First-principles data

LT-ZrMo2O8, uniaxially strained by +1% along [010] / PBEsol / calculated E_gap: 3.15 eV
Na2CuAsS4 [I-42m, No. 121], lattice parameters set to Na2CuSbS4 values / GW (G₀W₀@HSE06) / calculated minimum direct band gap: 2.494 eV
Ta4CP2N [P-3m1, No. 164] / vdW-DF3-opt2 / density of states N(E) averaged over approximately EF ± 0.2 eV: 0.457 states/eV per atom
ZrSi3C4 [R3m, No. 160] / PBEsol (remark: without LO-TO splitting) / highest Γ-point phonon frequency: 865 cm⁻¹
Ge2SO3 [Cm, No. 8] / DD-RSH-CAM+SOC / calculated E_gap: 2.91 eV
Ba5SrB2P2O6 [P-6m2, No. 187] / HISS (remark: doubtful: it includes the strain energy of another functional's geometry) / excess enthalpy over a mechanical mixture of P63/mmc Sr3BPO3 and P63/mmc Ba3BPO3: 0.262 meV/atom
TiNbGeC [P-3m1, No. 164] / PBEsol / formation energy per atom: -0.76 eV per atom
Zr2Mo2CN [P2/m] / PBEsol / density of states N(E) averaged over approximately EF ± 0.2 eV: 0.440 states/eV per atom / shear modulus (VRH average): 106.9 GPa / Hill-averaged Young's modulus: 274.6 GPa / orientationally averaged unscreened plasma frequency: 3.717 eV / orientation-averaged ρλ product: 15.90 10⁻¹⁶ Ω m² / Poisson's ratio (Voigt–Reuss–Hill average): 0.285
ZrRu2Si [Fm-3m, No. 225], under 6 GPa pressure / AM05 / atomic volume: 14.1 Å^3/atom
Y3RhIn2Al3 [P-62m, No. 189] / PBEsol / lowest zone-center optical phonon frequency (negative if imaginary): 103.6 cm⁻¹ / phonon-limited basal-plane resistivity at 300 K: 26.06 μΩ-cm / c-axis resistivity due to electron-phonon scattering at 300 K: 28.80 μΩ-cm / electron-phonon coupling strength λ: 0.207 / electron mean free path at 300 K: 9.753 nm
Li2BeSiTe4 [I-4, No. 82] / PBEsol / atomic volume: 26.8 Å^3/atom
SrCa2P2 [P-3m1, No. 164] / PBEsol (remark: without LO-TO splitting) / highest Γ-point phonon frequency: 264 cm⁻¹
AgSn3 [R-3m, No. 166] / HSE06 / density of states N(E) averaged over approximately EF ± 0.2 eV: 0.462 states/eV per atom / mean carrier speed at the Fermi energy: 11.01 10⁵ m/s
Ag2O3 [Fdd2, No. 43] / PBEsol / lowest zone-center optical phonon frequency (negative if imaginary): 104.8 cm⁻¹
CsScGeBr6 [P312, No. 149], under 2 GPa pressure / r2SCAN / relative volume variation: -13.64 %
cubic CaZrO3 [Pm-3m] / AFQMC / bulk elastic modulus: 168 GPa; vs lab value: CaZrO3 (Pnma): bulk modulus = 154 GPa
CsRbCaH4 [I4mm, No. 107], +4.5% shear deformation between [100] and [001] / LDA / calculated E_gap: 2.67 eV
ZnGeN2 [I-42d, No. 122], +1% equibiaxial strain in (001) / r2SCAN / atomic volume: 11.5 Å^3/atom; vs lab value: unstrained ZnGeN2 (Pna21): volume = 11.40 Å³/atom (diffraction)
Ba3AlO [Pm-3m, No. 221], lattice parameters set to Ca3AlO values / HSE06 / density of states N(E) averaged over approximately EF ± 0.2 eV: 0.651 states/eV per atom
Al4NP2Sb [P-4m2] / r2SCAN / formation energy per atom: -0.54 eV per atom
Ir4NbV3 [I4/mmm] / PBEsol / density of states N(E) averaged over approximately EF ± 0.2 eV: 1.046 states/eV per atom / shear modulus (VRH average): 127.9 GPa / Hill-averaged Young's modulus: 335.1 GPa / C11: 513.5 GPa / C12: 124.9 GPa / C13: 231.8 GPa
double perovskite Sr2AlTaO6, under 2.5 GPa pressure / HSE06 / calculated minimum direct band gap: 5.230 eV
SnPbGe2 [Pmc21] / HSE06 / calculated E_gap: 0.00 eV
WMnCrAl [F-43m] / SCAN / atomic volume: 12.9 Å^3/atom